Simulation summary

Q: What does LDA give for Sb2AlNP2 in No. 156?
A: The density of states within about 0.2 eV of the Fermi level is 0.281 states/eV per atom.

Task: estimate the r2SCAN result for Hf3Si3As8 in No. 5.
Answer: density 6.487 g/cm³, mean distance to the nearest neighbour 2.448 Å, lattice constant a 11.81 Å, lattice constant b 8.919 Å, lattice constant c 7.884 Å and β of the conventional cell 131.3 °

Task: estimate the revPBE+D3(BJ) result for Na3Ag2F5 in No. 166.
Answer: formation energy -2.14 eV per atom

Q: What does r2SCAN give for PdNi3GeSi3 in No. 6 (+2% (100) biaxial strain)?
A: The lattice constant a is 5.213 Å, the lattice constant b is 3.446 Å, the lattice constant c is 5.925 Å, the density is 6.855 g/cm³, the mean distance to the nearest neighbour is 2.320 Å and the shortest distance from Ge to its first shell of neighbours is 2.423 Å.

Q: What does SevenNet-l3i5 (machine-learned potential) give for Ge2Sb2Se2Te3 in No. 8 (+0.75% (100) biaxial strain)?
A: The energy relative to the unstrained cell is 0.804 meV/atom and the mean in-plane stress, positive in tension is 0.563 GPa.

Q: What does LDA give for Ga3PAs2 in Imm2?
A: The density is 5.086 g/cm³, the mean distance to the nearest neighbour is 2.369 Å, the lattice constant a is 3.919 Å, the lattice constant b is 11.75 Å, the lattice constant c is 5.532 Å and the mean distance from the Ga site to its 4 nearest neighbours is 2.398 Å.

Q: What does PET-MAD-S 1.6 (machine-learned potential) give for TiNbRu2 in P4/mmm?
A: The lowest optical phonon at the zone centre (negative if imaginary) is 123.6 cm⁻¹.

Q: What does PBEsol give for RuNiCuAl in P4mm (-1% uniaxial strain along [001]) (remark: doubtful)?
A: The uniaxial stress, positive in tension is -1.040 GPa.

Q: What does PBE give for NbTaMo2 in Fm-3m (remark: without LO-TO splitting)?
A: The highest zone-center phonon is 238 cm⁻¹.

Task: estimate the PBE result for AlBNP in No. 156 (-3% (0001) biaxial strain).
Answer: calculated band gap 0.80 eV

Task: estimate the HSE06@PBE result for In2GeSiO7 in No. 8.
Answer: calculated band gap 4.27 eV

Q: What does PBEsol give for Al2Sn2O7 in No. 12 (remark: doubtful: it relaxed to a cell whose proportions differ from the given one's by over 8%)?
A: The hole mass (harmonic mean over directions) is 1.729 m_e.

Task: estimate the PBEsol result for WMoSi2C4 in No. 156 (P3m1 chemical order, 40% hetero-pairs).
Answer: volume 11.5 Å³ per atom

Q: What does MACE-MPA-0 (machine-learned potential) give for CsCl-type NiBe?
A: The shear modulus (Hill average) is 88.62 GPa, the Young's modulus (Hill average) is 226.2 GPa, the elastic constant C11 is 252.1 GPa, the elastic constant C12 is 126.4 GPa, the elastic constant C44 is 111.5 GPa and the Poisson's ratio (Hill average) is 0.276.
As measured, it has a Young's modulus of 186 GPa.

Task: estimate the optB88-vdW result for PbTiO3 in No. 38.
Answer: calculated smallest direct gap 2.687 eV

Q: What does PBEsol give for NaAs in No. 123?
A: The density is 4.153 g/cm³, the mean distance to the nearest neighbour is 2.949 Å, the lattice constant a is 2.949 Å, the lattice constant c is 4.501 Å and the shortest distance from Na to another atom is 2.949 Å.

Q: What does r²SCAN+rVV10 give for Ge2Al2O5 in No. 164?
A: The density is 4.734 g/cm³, the mean distance to the nearest neighbour is 2.051 Å, the lattice constant a is 2.954 Å, the lattice constant c is 12.96 Å and the mean distance from the Al site to its 3 nearest neighbours is 1.822 Å.

Task: estimate the rev-vdW-DF2 result for ReTe2 in No. 160.
Answer: volume 26.0 Å³ per atom

Task: estimate the GFN1-xTB (tight binding) result for hcp Ag (-3.6% biaxial strain parallel to (0001), zero out-of-plane strain).
Answer: energy relative to the unstrained cell 43.20 meV/atom and mean in-plane stress, positive in tension -11.49 GPa

Q: What does LDA give for SnSi4 in No. 166 (in the GeSi4 lattice)?
A: The density of states within about 0.2 eV of the Fermi level is 0.079 states/eV per atom.

Task: estimate the GW (G₀W₀@PBE) result for LiF2H in No. 166 (+2% biaxial strain parallel to (0001), zero out-of-plane strain).
Answer: calculated smallest direct gap 12.27 eV

Q: What does PBE+SOC give for TaNbW2 in P2/m?
A: The density of states within about 0.4 eV of the Fermi level is 0.667 states/eV per atom.

Task: estimate the r2SCAN result for HgV2P2O10 in Fdd2.
Answer: largest spin moment on one atom 1.070 μB

Q: What does r2SCAN give for Hg4SSe3 in No. 156 (-2.4% (0001) biaxial strain)?
A: The energy relative to the unstrained cell is 8.582 meV/atom and the mean in-plane stress, positive in tension is -1.955 GPa.